{"formula": "hexagonal strontium copper antimonide SrCuSb", "sg": "P6₃/mmc", "xc": "PBE", "electronic DOS in a window of about ±0.4 eV centered on the Fermi energy [states/eV per atom]": 0.125}
{"formula": "tetragonal magnesium copper oxide MgCuO₂", "sg": "I4₁/amd", "case": "(001)-oriented surface, 6.8 Å thick layer", "xc": "PBE", "electronic DOS in a window of about ±0.2 eV centered on the Fermi energy [states/eV per atom]": 0.412}
{"formula": "tetragonal Ti-Nb-Cu-Al compound TiNbCuAl₅", "sg": "P4/mmm", "case": "Hf atom occupying a Nb lattice site, 1 out of 4", "xc": "r2SCAN", "substitution energy E_sub [eV]": 0.24}
{"formula": "rhombohedral Sb₂SeTe₂", "sg": "R3m", "case": "two-dimensional (2D) nanosheet, number of layers: 2", "xc": "PBE+D3(BJ)", "cleavage energy Ecl [J m-2]": 0.50}
{"formula": "orthorhombic La-Cu-Pt compound LaCu₂Pt₃", "sg": "Cmmm", "xc": "PET-OMat-S (machine-learned potential)", "Voigt–Reuss–Hill shear modulus [GPa]": 54.22, "Hill-averaged Young's modulus [GPa]": 144.2, "largest normal-mode wavenumber at the simulation cell's Brillouin-zone center [cm-1]": 233.8, "LaCu₅–LaPt₅ mixing energy (P6/mmm endmembers as reference) [meV/atom]": -122.6, "ν (Hill average)": 0.330, "polycrystalline longitudinal sound velocity [km s⁻¹]": 4.004}
{"formula": "TiGeSi", "sg": "F222", "case": "(110) surface, 8.4 Å film", "xc": "r2SCAN", "electronic DOS in a window of about ±0.2 eV centered on the Fermi energy [states/eV per atom]": 0.509}
{"formula": "trigonal magnesium cadmium selenide MgCdSe₂", "sg": "P3m1", "case": "I atom occupying a Se lattice site (next to 3 Cd and 1 Mg), 1 out of 18", "xc": "LDA", "theoretical max. energy gap near EF [eV]": 1.242, "theoretical highest occupied to lowest unoccupied eigenvalue gap [eV]": 0.000}
{"formula": "hcp yttrium", "case": "(11-20)-oriented surface, 9.0 Å thick layer", "xc": "rev-vdW-DF2", "theoretical Eg [eV]": 0.00, "measured": "bulk Y (α, P63/mmc): band gap 0 eV (a metal, no gap)"}
{"formula": "trigonal copper zinc oxide CuZnO₂", "sg": "P3m1", "xc": "PBEsol", "electronic DOS in a window of about ±0.4 eV centered on the Fermi energy [states/eV per atom]": 0.772}
{"formula": "Ca2I3Br", "sg": "C2/m", "xc": "r2SCAN", "crystal density [g cm⁻³]": 3.764, "average nearest-neighbor distance [Å]": 3.028, "length of lattice vector a [Å]": 14.14, "unit cell dimension b [Å]": 9.090, "unit-cell edge length c [Å]": 10.02, "conventional unit cell angle β [deg]": 132.2}
{"formula": "monoclinic Bi₃SbTe₆", "sg": "Cm", "xc": "PBE+D3(BJ)", "length of lattice vector a [Å]": 20.28, "unit cell dimension b [Å]": 4.356, "unit-cell edge length c [Å]": 7.553, "crystal density [g cm⁻³]": 7.595, "average nearest-neighbor distance [Å]": 3.069, "conventional unit cell angle β [deg]": 97.10}
{"formula": "cubic Au-Cd compound Au₅Cd₈", "sg": "I-43m", "xc": "PET-OMAD-S (machine-learned potential)", "heat of formation [eV/atom]": -0.15}
{"formula": "trigonal Pb₄C₃Ge", "sg": "P3m1", "case": "(11-20)-oriented surface, 3.9 Å thick layer", "xc": "PBE", "γ_surf [J m-2]": 0.51}
{"formula": "rhombohedral AlB₆N₇", "sg": "R3", "case": "C atom occupying a N lattice site (site 2 of 3), 1 out of 28", "xc": "LDA", "net spin magnetisation per cell [μB]": 1, "max. atomic spin moment ms [μB]": 0.315}
{"formula": "orthorhombic cobalt tungsten phosphide CoWP", "sg": "Pnma", "xc": "PBE", "atomic volume [Å^3/atom]": 12.2}
{"formula": "orthorhombic germanium(II) selenide", "case": "two-dimensional (2D) nanosheet, number of layers: 4", "xc": "LDA", "IP [eV]": 4.46, "measured": "GeSe (orthorhombic (GeS-type, Pnma)): ionisation energy 5.47 eV (photoemission)"}